Simulation summary

[AM05] TaNbPdNi (#99): volume = 15 Å³ per atom
[PBEsol] HfZr2SnC4 (#156): hole mass (harmonic mean over directions) = 1.121 m_e, shear modulus (Hill average) = 47.26 GPa, Young's modulus (Hill average) = 128.3 GPa, elastic constant C11 = 225.1 GPa, elastic constant C12 = 121.6 GPa
[SG4] rhombohedral lanthanum aluminum oxide (#167), (0001) plane strained biaxially by -1.5%: volume = 11 Å³ per atom [measured: unstrained LaAlO3 (R-3c): volume = 10.85 Å³/atom (diffraction)]
[r2SCAN] ZrCr2 (#227), in the unit cell of TaCr2: mean distance to the nearest neighbour = 2.578 Å, mean distance from the Zr site to its 16 nearest neighbours = 2.890 Å
[PBEsol] LaRhGa3 (#107): density of states within about 0.2 eV of the Fermi level = 0.594 states/eV per atom, shear modulus (Hill average) = 31.86 GPa, Young's modulus (Hill average) = 85.98 GPa, elastic constant C11 = 135.9 GPa, elastic constant C12 = 56.59 GPa, elastic constant C13 = 83.82 GPa
[HSE06] LaCuS2 (#156): calculated band gap = 2.6 eV
[r2SCAN] TaHf2MoCo2 (#42): density = 13.17 g/cm³, mean distance to the nearest neighbour = 2.589 Å, lattice constant a = 5.069 Å, lattice constant b = 8.672 Å, mean distance from the Hf site to its 15 nearest neighbours = 3.000 Å
[HSE06+BSE] BaPbBO3Br (#143), under biaxial strain of +2.4% in the (0001) plane, other dimensions fixed: binding energy of the lowest direct exciton = 1.080 eV, energy of the lowest bright exciton = 4.293 eV, refractive index at 589 nm with excitons = 1.977
[RPA@r2SCAN] AgPdSn2 (#123): formation energy = -0.1 eV per atom
[MS2] Si2CGe (#122) (remark: doubtful: it includes the strain energy of another functional's geometry): formation energy = 0.1 eV per atom
[r2SCAN] potassium lutetium sulfide (KLuS2) (#166), in the unit cell of KInS2: lowest optical phonon at the zone centre (negative if imaginary) = 113.3 cm⁻¹
[PBEsol] LaIr2B2C (#139): volume = 13 Å³ per atom
[PBEsol+DMFT] ordered Na0.5Li0.5VS2 (#164): largest lasting moment of a d shell in the paramagnet = 0.041 μB, largest instantaneous moment of a d shell = 1.823 μB
[r2SCAN] rutile tin(IV) oxide (#136), at a pressure of 4.5 GPa (remark: without LO-TO splitting): highest zone-center phonon frequency = 790 cm⁻¹ [measured: SnO2 (rutile, P42/mnm) at ambient pressure: highest zone-centre phonon = 779.5 cm⁻¹ (powder, 80 K, Raman spectroscopy)]
[LDA] Sb6S3Se2Te4 (#8), at a pressure of 1.5 GPa: calculated band gap = 0.0 eV
[optB88-vdW] silicon monophosphide (SiP) (#107): resistivity times mean free path, ρλ (in the basal plane) = 7.811 10⁻¹⁶ Ω m², resistivity times mean free path, ρλ (along c) = 60.33 10⁻¹⁶ Ω m²
[PET-OMAD-S (machine-learned potential)] Zr3N4 (R-3m): mean lattice thermal conductivity at 300 K = 7.610 W/(m K), lattice thermal conductivity across the c axis at 300 K = 8.426 W/(m K), lattice thermal conductivity along the c axis at 300 K = 5.978 W/(m K), mean lattice thermal conductivity at 300 K with a single isotope of each element = 7.708 W/(m K)
[PBEsol] Cd2AuZn3 (R-3m): resistivity times mean free path, ρλ (along c) = 16.60 10⁻¹⁶ Ω m²
[PET-OMat-S (machine-learned potential)] TiRh2Ge2 (I4/mmm), +2% biaxial strain in the (001) plane: lowest optical phonon at the zone centre (negative if imaginary) = 23.76 cm⁻¹
[rigid-ion Morse (force field)] GeSiO4 (Cmmm), +1.6% biaxial strain in the (010) plane: energy relative to the unstrained cell = 9.470 meV/atom, mean in-plane stress, positive in tension = 10.38 GPa
[HSE03] GeSn6C (P3m1), +2.4% biaxial strain in the (0001) plane: calculated band gap = 0.0 eV
[HSE06] BaPtZn2Ga (#107): volume = 22 Å³ per atom
[PBEsol] ordered Cd0.5Zn0.5Se0.75Te0.25 (#8): mean electron effective mass = 0.07 electron masses
[HSE06] LaHg3Al (#107), (001) plane strained biaxially by -1%: lowest optical phonon at the zone centre (negative if imaginary) = 42.09 cm⁻¹
[HSE06] Ga2Al4AsSb5 (#156): volume = 28 Å³ per atom
[optB88-vdW] LuCo2 (I41/amd): net magnetic moment = 0.5 μB per atom
[HSE06] BaGeTeO6 (P-6c2): calculated band gap = 4.9 eV
[SevenNet-0 (machine-learned potential)] RbO2Cl (#63), (001) plane strained biaxially by -1% (remark: doubtful: it relaxed to a cell whose proportions differ from the given one's by over 8%): energy relative to the unstrained cell = 0.370 meV/atom, mean in-plane stress, positive in tension = -0.270 GPa
[PBEsol] rhombohedral tetraaluminium tricarbide (#166) (remark: without LO-TO splitting): highest zone-center phonon frequency = 857 cm⁻¹ [measured: highest zone-centre phonon = 864 cm⁻¹ (the highest of six Raman-active modes, at room temperature, by Raman spectroscopy, on a powder)]
[r2SCAN] Co2TaSi2 (#69): volume = 12 Å³ per atom
[PBEsol] MnNiO2 (Cmmm): longest distance from Ni to its first shell of neighbours = 2.183 Å
[r2SCAN] CoNiW2Sb4 (#164): lowest optical phonon at the zone centre (negative if imaginary) = 79.32 cm⁻¹